DFT results

| formula | space group | system | functional | remark | calculated electronic band gap [eV] | measured |
|---|---|---|---|---|---|---|
| NaCl-type gallium arsenide | - | - | hybrid DFT (HSE06) | - | 0.00 | GaAs (zincblende, F-43m): band gap 1.42 eV (300 K, spectroscopic ellipsometry) |
| CrPd<sub>3</sub> | I4/mmm, no. 139 | -2.4% (001) biaxial strain | DFT (r2SCAN) | - | 0.00 | - |
| YOH | F-43m, no. 216 | lattice parameters set to LaOH values | LDA (VWN) | - | 3.15 | YOH (fcc): optical gap 3.6 eV (film, direct allowed transitions, approximate value) |
| Nb<sub>4</sub>Al | Fmmm, no. 69 | uniaxial strain ∥ [001]: -0.75% | DFT-PBEsol | - | 0.00 | - |
| InAl<sub>6</sub>P<sub>7</sub> | R3m, no. 160 | +2% [11-20] uniaxial strain, lateral dimensions fixed | r²SCAN+D3(BJ) | - | 1.31 | - |
| Hf<sub>2</sub>ZrTiN<sub>4</sub> | C2/m, no. 12 | +2% [100] uniaxial strain, lateral dimensions fixed | DFT (LDA) | - | 0.00 | - |
| LiLa<sub>2</sub>AuO<sub>2</sub>Te<sub>2</sub> | P-4m2, no. 115 | - | RS-DDH | - | 2.10 | - |
| Ca<sub>2</sub>LaPt<sub>2</sub>PdGa<sub>3</sub> | Amm2, no. 38 | - | hybrid DFT (HSE06) | - | 0.00 | - |
| PtSnMoSe<sub>6</sub> | P3m1, no. 156 | - | r²SCAN+rVV10 | - | 0.00 | - |
| Rb<sub>2</sub>KNb<sub>3</sub>O<sub>9</sub> | P3m1, no. 156 | at a pressure of 6 GPa | hybrid DFT (HSE06) | - | 3.72 | - |
| SbAl<sub>2</sub>B<sub>2</sub>As<sub>5</sub> | R3m, no. 160 | - | DFT (r2SCAN) | - | 0.00 | - |
| BaVSe2H | P4/mmm | - | PBEsol+DMFT | not the ground state | 0.00 | - |
| Pb<sub>3</sub>Cd<sub>2</sub>S<sub>5</sub> | I4/mmm, no. 139 | -1.5% (100) biaxial strain | hybrid DFT (HSE06) | - | 0.95 | - |
| RuTe<sub>5</sub> | Cmmm, no. 65 | - | hybrid DFT (HSE06) | - | 0.00 | - |
| Cd<sub>2</sub>Pb<sub>3</sub>O<sub>8</sub> | C2/m, no. 12 | lattice parameters set to Cd<sub>2</sub>Sn<sub>3</sub>O<sub>8</sub> values | hybrid DFT (HSE06) | - | 1.86 | - |
| RbCrVCl<sub>6</sub> | P-31c, no. 163 | - | M05-2X | - | 5.53 | - |
| Zn<sub>2</sub>Ge<sub>2</sub>Sb<sub>3</sub>P | C2, no. 5 | - | DFT (LDA) | doubtful: the result may owe much to the strain of another method's geometry | 0.00 | - |
| PtSi<sub>4</sub> | Ccce, no. 68 | at a pressure of 7.5 GPa | hybrid DFT (HSE06) | - | 0.00 | - |
| ordered InP<sub>0.2</sub>As<sub>0.8</sub> | Imm2, no. 44 | - | PBEsol0 | doubtful: the k-mesh, or the interpolation on it, may be too coarse | 0.95 | - |
| AgPS | Pnma, no. 62 | at a pressure of 2 GPa | hybrid DFT (HSE06) | - | 0.89 | - |
| Ga4Si2TeSe | I-4 | at 4 GPa | LMBJ | - | 1.35 | - |
| GeCu<sub>3</sub>O<sub>4</sub> | Pc, no. 7 | lattice parameters set to SnCu<sub>3</sub>O<sub>4</sub> values | DFT (r2SCAN) | - | 0.00 | - |
| CdGa2SiO6 | R3 | - | hybrid DFT (HSE06) | - | 3.99 | - |
| MgZnCo<sub>4</sub>S<sub>8</sub> | F-43m, no. 216 | -1% (111) biaxial strain | WC | - | 0.48 | - |
| CsAlSe<sub>2</sub> | C2/c, no. 15 | lattice parameters set to CsGaSe<sub>2</sub> values | rSCAN | - | 3.30 | - |
| NiBiF<sub>5</sub> | C2/c, no. 15 | 90° spin spiral | DFT-PBEsol | - | 1.07 | - |
| delafossite silver indium oxide | R-3m, no. 166 | [11-20]–[0001] shear strain: +1.2% | hybrid DFT (HSE06) | - | 1.62 | unstrained AgInO2 (α, delafossite, R-3m): band gap 1.9 eV |
| YTa<sub>4</sub>Mn<sub>5</sub> | P4/mmm, no. 123 | - | DFT (r2SCAN) | - | 0.00 | - |
| Ba<sub>2</sub>AgLiTe<sub>2</sub>F<sub>2</sub> | P-4m2, no. 115 | [001]–[100] shear strain: +6.75% | evGW@r²SCAN | - | 3.67 | - |
| GaAl<sub>4</sub>As<sub>4</sub>Sb | Imm2, no. 44 | (001) plane strained biaxially by +1.5%, remaining dimensions unchanged | hybrid DFT (HSE06) | - | 1.58 | - |
| Ti<sub>8</sub>MnWCo<sub>2</sub> | C2/m, no. 12 | [100]–[010] shear strain: +1.5% | HISS+SOC | - | 0.00 | - |
| titanium dioxide (TiO<sub>2</sub>) | P6<sub>3</sub>/mmc, no. 194 | at a pressure of 4 GPa | r²SCANh | - | 4.83 | TiO2 (TiO2(B)): band gap 3.0 eV (n-type) |